DFT results

| Crystal | Symmetry | Case | Theory | Volume [Å³ per atom] | experimental value |
|---|---|---|---|---|---|
| PdNaRbH2 | No. 129 | - | DFT-r2SCAN | 19.1 | - |
| pyrochlore Hf2La2O7 | - | - | r²SCANh | 14.2 | - |
| Zr6B2S7 | No. 162 | - | DFT-PBE | 22.1 | - |
| GaCuTeI | No. 156 | - | r²SCAN+rVV10 | 28.4 | - |
| PdRbF4 | No. 123 | - | DFT-r2SCAN | 17.4 | - |
| Rh2Sb3 | No. 194 | - | DFT-PBE | 21.5 | - |
| Heusler AlTiRu2 | No. 225 | - | DFT-r2SCAN | 13.9 | - |
| BaTlPb | P3m1 | - | DFT-r2SCAN | 37.3 | - |
| Mn3Sr4O9 | No. 8 | - | r²SCAN+U | 13.2 | - |
| LuCmO3 | Cm | - | DFT-r2SCAN | 14.1 | - |
| SrSiO3 | No. 62 | - | DFT-r2SCAN | 14.5 | SrSiO3 (C2/c): volume = 14.92 Å³/atom (293 K, diffraction) |
| NO2 | No. 144 | - | r²SCAN+D4 | 12.9 | NO2 (P21/c): volume = 13.54 Å³/atom (228 K, diffraction) |
| Ti3Li5O8 | No. 22 | - | r²SCAN+U | 8.9 | - |
| PbPd5Te2 | No. 139 | - | DFT-r2SCAN | 20.9 | - |
| Li2O2 | No. 58 | - | DFT-r2SCAN | 8.9 | Li2O2 (P63/mmc): volume = 8.37 Å³/atom (diffraction) |
| PaAcO4 | No. 166 | - | r²SCANh | 14.8 | - |
| NiOsS4 | P21/c | - | DFT-r2SCAN | 15.2 | - |
| Rh2CoCaSi2 | No. 65 | - | DFT-r2SCAN | 15.2 | - |
| K4RhO5 | I4 | - | DFT-HSE06 | 17.8 | - |
| CaRh3Si2 | Imma | no spin | DFT-r2SCAN | 15.9 | - |
| GdTe2O5Cl | No. 63 | - | r²SCAN+rVV10 | 18.6 | - |
| SrNb3O6 | P-62m | - | DFT-r2SCAN | 14.1 | - |
| U2N2S | No. 164 | - | DFT-r2SCAN | 17.0 | - |
| Hg7O6Cl2 | No. 2 | - | r²SCAN+rVV10 | 18.4 | - |